DFT results

r2SCAN predicts that SrTiO<sub>3</sub> (P2<sub>1</sub>/m, monoclinic) has a length of lattice vector a of 5.807 Å, a unit-cell parameter b of 3.861 Å, a lattice constant c of 7.841 Å, a mass density of 3.728 g/cm3, an average distance from each atom to its closest neighbor of 1.951 Å and a β (conventional cell) of 111.6 deg. Experimentally, SrTiO3 (Pm-3m) has a density of 5.13 g/cm³ (synthetic).
HSE06+D3 gives SiH3Br (Cmc21) a length of lattice vector a of 7.259 Å, a unit-cell parameter b of 5.807 Å, a lattice constant c of 8.753 Å, a mass density of 1.998 g/cm3, an average distance from each atom to its closest neighbor of 1.627 Å and a shortest Br–neighbor distance in the first coordination shell of 2.239 Å.
r2SCAN predicts that Cs<sub>2</sub>KLa<sub>3</sub>Te<sub>6</sub> (C2/m, monoclinic) has a length of lattice vector a of 8.242 Å, a unit-cell parameter b of 14.27 Å, a lattice constant c of 9.131 Å, a mass density of 4.822 g/cm3, an average distance from each atom to its closest neighbor of 3.379 Å and a β (conventional cell) of 107.5 deg.
PBEsol gives CaAuAs (P63mc) a length of lattice vector a of 4.390 Å, a lattice constant c of 7.779 Å, a mass density of 7.981 g/cm3 and an average distance from each atom to its closest neighbor of 2.734 Å.
r2SCAN gives FeB<sub>2</sub> (Pnma, orthorhombic) (at p = 5 GPa) a length of lattice vector a of 4.764 Å, a unit-cell parameter b of 4.756 Å, a lattice constant c of 3.693 Å, a mass density of 6.149 g/cm3, an average distance from each atom to its closest neighbor of 1.819 Å and a shortest B–neighbor distance in the first coordination shell of 1.726 Å.
r²SCAN+D3(BJ) predicts that 1T-SiTe2 (P-3m1) (-1% uniaxial strain along [11-20]) has a length of lattice vector a of 3.788 Å, a lattice constant c of 6.741 Å, a mass density of 5.662 g/cm3, an average distance from each atom to its closest neighbor of 2.703 Å, a shortest Si–neighbor distance in the first coordination shell of 2.703 Å and a d<sub>max</sub> from Si to its first coordination shell of 2.715 Å. In experiments on unstrained SiTe2 (phase not stated), the density is 4.39 g/cm³.
r2SCAN predicts that Nb2Mo3 (C2/m) has a length of lattice vector a of 13.17 Å, a unit-cell parameter b of 4.510 Å, a lattice constant c of 2.799 Å, a mass density of 9.558 g/cm3, an average distance from each atom to its closest neighbor of 2.747 Å and a β (conventional cell) of 98.14 deg.
r2SCAN gives MgAg2Cu (I4/mmm) (-2.4% biaxial strain in the (110) plane) a length of lattice vector a of 4.063 Å, a lattice constant c of 7.571 Å, a mass density of 8.077 g/cm3, an average distance from each atom to its closest neighbor of 2.777 Å, a shortest Mg–neighbor distance in the first coordination shell of 2.777 Å and a d<sub>max</sub> from Mg to its first coordination shell of 2.943 Å.
r2SCAN predicts that Fe<sub>2</sub>Pd<sub>7</sub> (Fmmm, orthorhombic) has a length of lattice vector a of 3.962 Å, a unit-cell parameter b of 11.08 Å, a lattice constant c of 11.88 Å, a mass density of 10.91 g/cm3, an average distance from each atom to its closest neighbor of 2.634 Å and an average distance from Fe to its 12 nearest neighbors of 2.707 Å.
r2SCAN predicts that VW (Pm-3m) has a length of lattice vector a of 3.065 Å, a mass density of 13.54 g/cm3, an average distance from each atom to its closest neighbor of 2.655 Å and an average distance from W to its 8 nearest neighbors of 2.655 Å.
r2SCAN predicts that SrMgAu<sub>2</sub>Zn<sub>2</sub> (P-3m1, trigonal) has a length of lattice vector a of 4.493 Å, a lattice constant c of 7.230 Å, a mass density of 8.365 g/cm3 and an average distance from each atom to its closest neighbor of 2.784 Å.
r2SCAN gives GaAl2P2Sb (I-4m2) a length of lattice vector a of 4.026 Å, a lattice constant c of 17.14 Å, a mass density of 3.674 g/cm3, an average distance from each atom to its closest neighbor of 2.436 Å, a shortest Al–neighbor distance in the first coordination shell of 2.401 Å and a d<sub>max</sub> from Al to its first coordination shell of 2.605 Å.
r2SCAN predicts that V<sub>3</sub>Cr (P4/mmm, tetragonal) has a length of lattice vector a of 2.928 Å, a lattice constant c of 5.925 Å, a mass density of 6.697 g/cm3 and an average distance from each atom to its closest neighbor of 2.529 Å.
HSE06 predicts that VMoF<sub>6</sub> (R-3, rhombohedral) (ε_[11-20] = +0.75%, uniaxial) has a length of lattice vector a of 5.330 Å, a lattice constant c of 13.74 Å, a mass density of 3.831 g/cm3, an average distance from each atom to its closest neighbor of 1.954 Å, a shortest F–neighbor distance in the first coordination shell of 1.940 Å and a d<sub>max</sub> from F to its first coordination shell of 2.047 Å.
r2SCAN gives Y2NiZnSi2 (Pmm2) a length of lattice vector a of 4.000 Å, a unit-cell parameter b of 4.074 Å, a lattice constant c of 6.977 Å, a mass density of 5.230 g/cm3 and an average distance from each atom to its closest neighbor of 2.528 Å.
HSE06 predicts that beta-HfMo2O8 (C2/c) (+1.5% uniaxial strain along [100]) has a length of lattice vector a of 11.50 Å, a unit-cell parameter b of 7.930 Å, a lattice constant c of 7.458 Å, a mass density of 5.784 g/cm3, an average distance from each atom to its closest neighbor of 1.816 Å and a shortest Mo–neighbor distance in the first coordination shell of 1.662 Å. In experiments on HfMo2O8 (C2/c), a = 11.414, b = 7.91, c = 7.439 Å (powder X-ray diffraction, on the paper's own axes).
r2SCAN gives KICl<sub>2</sub> (C2/c, monoclinic) a length of lattice vector a of 14.25 Å, a unit-cell parameter b of 4.859 Å, a lattice constant c of 9.024 Å, a mass density of 2.598 g/cm3, an average distance from each atom to its closest neighbor of 2.720 Å and a β (conventional cell) of 104.2 deg.
r²SCAN+rVV10 gives IrBr<sub>3</sub> (C2/m, monoclinic) a length of lattice vector a of 6.350 Å, a unit-cell parameter b of 11.00 Å, a lattice constant c of 6.318 Å, a mass density of 6.851 g/cm3, an average distance from each atom to its closest neighbor of 2.490 Å and a β (conventional cell) of 108.4 deg. As measured, it has a = 6.3, b = 10.98, c = 6.34 Å (X-ray diffraction, on the paper's own axes) and a density of 6.82 g/cm³ (monoclinic, 298 K).
r2SCAN gives ZrCoNiSi<sub>2</sub> (I-4m2, tetragonal) (ε_[001] = -2%, uniaxial) a length of lattice vector a of 3.787 Å, a lattice constant c of 9.398 Å, a mass density of 6.531 g/cm3, an average distance from each atom to its closest neighbor of 2.373 Å, a shortest Ni–neighbor distance in the first coordination shell of 2.237 Å and a d<sub>max</sub> from Ni to its first coordination shell of 2.237 Å.
r2SCAN predicts that Ti<sub>2</sub>MoZr<sub>6</sub>N<sub>3</sub> (C2/m, monoclinic) (ε_[010] = -1%, uniaxial) has a length of lattice vector a of 5.249 Å, a unit-cell parameter b of 9.978 Å, a lattice constant c of 7.775 Å, a mass density of 6.437 g/cm3, an average distance from each atom to its closest neighbor of 2.127 Å and a shortest Mo–neighbor distance in the first coordination shell of 2.066 Å.
r²SCAN+D3(BJ) predicts that HfZrS<sub>2</sub>Te<sub>2</sub> (Cm, monoclinic) (-1% (100) biaxial strain) has a length of lattice vector a of 14.06 Å, a unit-cell parameter b of 3.787 Å, a lattice constant c of 6.508 Å, a mass density of 6.104 g/cm3, an average distance from each atom to its closest neighbor of 2.645 Å and a shortest S–neighbor distance in the first coordination shell of 2.508 Å.
r2SCAN predicts that La<sub>2</sub>Al<sub>2</sub>S (C2/m, monoclinic) has a length of lattice vector a of 7.532 Å, a unit-cell parameter b of 4.354 Å, a lattice constant c of 8.254 Å, a mass density of 4.686 g/cm3, an average distance from each atom to its closest neighbor of 2.820 Å and an average distance from S to its 6 nearest neighbors of 3.016 Å.
r2SCAN gives φ-AgIn<sub>2</sub> (-1% (001) biaxial strain) (remark: doubtful: the k-mesh, or the interpolation on it, may be too coarse) a length of lattice vector a of 6.784 Å, a lattice constant c of 5.788 Å, a shortest Ag–neighbor distance in the first coordination shell of 2.894 Å, a d<sub>max</sub> from Ag to its first coordination shell of 2.943 Å and a relative change in the (001) interplanar spacing of 0.916 %. In the lab, unstrained AgIn2 (CuAl2 type, I4/mcm) shows a = 6.883, c = 5.615 Å.
r2SCAN predicts that Sc<sub>2</sub>SiGeO<sub>7</sub> (Cm, monoclinic) has a length of lattice vector a of 6.527 Å, a unit-cell parameter b of 8.599 Å, a lattice constant c of 4.809 Å, a mass density of 3.817 g/cm3, an average distance from each atom to its closest neighbor of 1.746 Å and a β (conventional cell) of 102.7 deg.
r2SCAN predicts that SnGeO<sub>4</sub> (Cmmm, orthorhombic) (-1.5% (001) biaxial strain) has a length of lattice vector a of 6.340 Å, a unit-cell parameter b of 6.453 Å, a lattice constant c of 3.084 Å, a mass density of 6.721 g/cm3, an average distance from each atom to its closest neighbor of 1.911 Å and a shortest Ge–neighbor distance in the first coordination shell of 1.848 Å.
r2SCAN predicts that FrCsTiCl<sub>6</sub> (F-43m, cubic) has a length of lattice vector a of 10.43 Å, a mass density of 3.607 g/cm3 and an average distance from each atom to its closest neighbor of 2.654 Å.
r2SCAN gives Zr<sub>3</sub>Mo<sub>3</sub>N<sub>4</sub> (R32, rhombohedral) a length of lattice vector a of 5.298 Å, a lattice constant c of 15.69 Å, a mass density of 8.065 g/cm3 and an average distance from each atom to its closest neighbor of 2.143 Å.
r2SCAN predicts that wurtzite GaP (ε_[11-20] = -0.8%, uniaxial) has a length of lattice vector a of 3.839 Å, a lattice constant c of 6.342 Å, a mass density of 4.154 g/cm3, an average distance from each atom to its closest neighbor of 2.350 Å, a shortest P–neighbor distance in the first coordination shell of 2.350 Å and a d<sub>max</sub> from P to its first coordination shell of 2.367 Å. As measured, GaP (P63mc) has a = 3.839, c = 6.34 Å (nanostructure, powder X-ray diffraction). As measured, unstrained GaP (cubic -43m, F-43m) has a density of 4130 kg/m³, or 4.13 g/cm³.
r2SCAN predicts that CuGaC<sub>4</sub>N<sub>4</sub> (P-43m, cubic) (ε_[111] = +0.75%, uniaxial) has a length of lattice vector a of 5.812 Å, a mass density of 2.008 g/cm3, an average distance from each atom to its closest neighbor of 1.311 Å, a shortest Cu–neighbor distance in the first coordination shell of 1.925 Å, a d<sub>max</sub> from Cu to its first coordination shell of 1.927 Å and an average lateral strain of -0.345 %. In the lab, unstrained CuGaC4N4 (P-43m) shows a = 5.729 Å (X-ray powder diffraction).
PBEsol predicts that Fe<sub>3</sub>GaAl<sub>2</sub> (P4/mmm, tetragonal) (-2.4% (001) biaxial strain) has a length of lattice vector a of 2.782 Å, a lattice constant c of 8.775 Å, a mass density of 7.118 g/cm3, an average distance from each atom to its closest neighbor of 2.444 Å, a shortest Ga–neighbor distance in the first coordination shell of 2.448 Å and a d<sub>max</sub> from Ga to its first coordination shell of 2.448 Å.
r2SCAN gives TlHfS2Cl (P21/m) (+1.5% uniaxial strain along [010]) a length of lattice vector a of 8.387 Å, a unit-cell parameter b of 3.754 Å, a lattice constant c of 8.839 Å, a mass density of 5.970 g/cm3, an average distance from each atom to its closest neighbor of 2.632 Å and a shortest S–neighbor distance in the first coordination shell of 2.511 Å.
PBEsol gives CaMgRh<sub>2</sub>N<sub>2</sub> (Fmmm, orthorhombic) a length of lattice vector a of 7.437 Å, a unit-cell parameter b of 7.445 Å, a lattice constant c of 12.28 Å, a mass density of 5.828 g/cm3 and an average distance from each atom to its closest neighbor of 2.023 Å.